| Compound | Symmetry | Case | observed | Functional | Remark | Result |
|---|---|---|---|---|---|---|
| L10 PdMn | #123 | - | volume = 14.84 Å³/atom (diffraction) | CHGNet 0.3.0 (machine-learned potential) | not the ground state; doubtful: it relaxed to a cell whose proportions differ from the given one's by over 8% | volume per atom 15.2 Å³/atom |
| Cu2Pt | #58 | at the lattice parameters of PtGe2 | - | GGA-PBEsol | - | nearest-neighbor distance averaged over all atoms 2.497 Å; avg. NN distance at the Cu site (4 neighbors) 2.526 Å |
| TaNbP2 | P-6m2 | - | - | WC | doubtful | electronic density of states near the Fermi level (within about 0.2 eV) 0.667 states/eV per atom |
| Ta2Ba2O7 | #74 | - | - | PET-MAD-S 1.6 (machine-learned potential) | - | volume per atom 14.8 Å³/atom |